C15 NbCo2 (Fd-3m): calculated and measured properties

Debye temperature. Calculations give 443 K with r2SCAN, 463 K with HSE12, 512.8 K with HSE06, 532.4 K with PBEsol, 486.8 K with vdW-DF and 493.9 K with PET-OMat-S (machine-learned potential). Experiment gives 495 K (MgCu2 type, calorimetric, extrapolated to 0 K).

Volume. Calculations give 12.23 Å³/atom with PBEsol, 12.47 Å³/atom with rev-vdW-DF2, 14.1 Å³/atom with LAK, 12.27 Å³/atom with HSE06, 12.89 Å³/atom with r2SCAN+D4, 11.94 Å³/atom with LDA, 13.73 Å³/atom with PBE0, 12.79 Å³/atom with r2SCAN+D3, 13.07 Å³/atom with HSE06+D3, 12.38 Å³/atom with HSE12s, 12.79 Å³/atom with SevenNet-l3i5 (machine-learned potential), 12.63 Å³/atom with PBE, 13.09 Å³/atom with PET-OMATPES (a learned potential that was trained on r2SCAN), at its own relaxed structure and not DFT's and 12.39 Å³/atom with r2SCAN. Experiment gives 12.95 Å³/atom (diffraction).

Band gap. Calculations give 0.00 eV with HISS, 0.00 eV with MN15-L, 0.00 eV with BLYP, 0.00 eV with PBEsol, 0.00 eV with SCAN, 0.00 eV with r2SCAN+SOC, 0.00 eV with vdW-DF, 0.00 eV with PBE, 0.00 eV with SG4, 0.00 eV with HSE06, 0.00 eV with LDA, 0.00 eV with OFR2, 0.00 eV with r2SCAN and 0.00 eV with TM. In the lab it is 0 eV (MgCu2 type, a metal, no gap).

Young's modulus. Calculations give 242 GPa with r2SCAN+rVV10, 282.2 GPa with PET-OMat-S (machine-learned potential), 258.4 GPa with HSE12, 274.5 GPa with vdW-DF, 231 GPa with r2SCAN, 335 GPa with PBEsol and 311.9 GPa with HSE06. Measurements give 290 GPa (nanoindentation).

Formation energy. Calculations give -0.069 eV/atom with r2SCAN, 0.406 eV/atom with HSE06, -0.199 eV/atom with AM05, 0.021 eV/atom with B3LYP, 0.003 eV/atom with PBE0, -0.058 eV/atom with PET-OMATPES (a learned potential that was trained on r2SCAN), at its own relaxed structure and not DFT's, -0.25 eV/atom with LDA, -0.155 eV/atom with MACE-MPA-0 (machine-learned potential), -0.14 eV/atom with revPBE, -0.091 eV/atom with RPA@r2SCAN, -0.052 eV/atom with r2SCAN0, -0.163 eV/atom with PBE, -0.103 eV/atom with BEEF-vdW and -0.198 eV/atom with PBEsol. Experiment gives -13.7 kcal/mol, or -0.198 eV/atom (formation enthalpy, 298 K).

Lattice constant a. Calculations give 6.66 Å with PBE+D3, 6.689 Å with rev-vdW-DF2, 6.77 Å with rVV10, 6.647 Å with PBEsol, 6.638 Å with AM05, 6.727 Å with PBE, 6.589 Å with LDA, 6.655 Å with revTPSS, 6.717 Å with optB88-vdW, 6.683 Å with optB86b-vdW, 6.777 Å with RPBE, 6.968 Å with LAK, 6.672 Å with r2SCAN and 6.794 Å with r2SCANh. Measurements give 6.778 Å (293 K, X-ray powder diffraction with Si internal standard), 6.777 Å (MgCu2 type), 6.758 Å (C15 Cu2Mg type) and 6.76 Å (C15).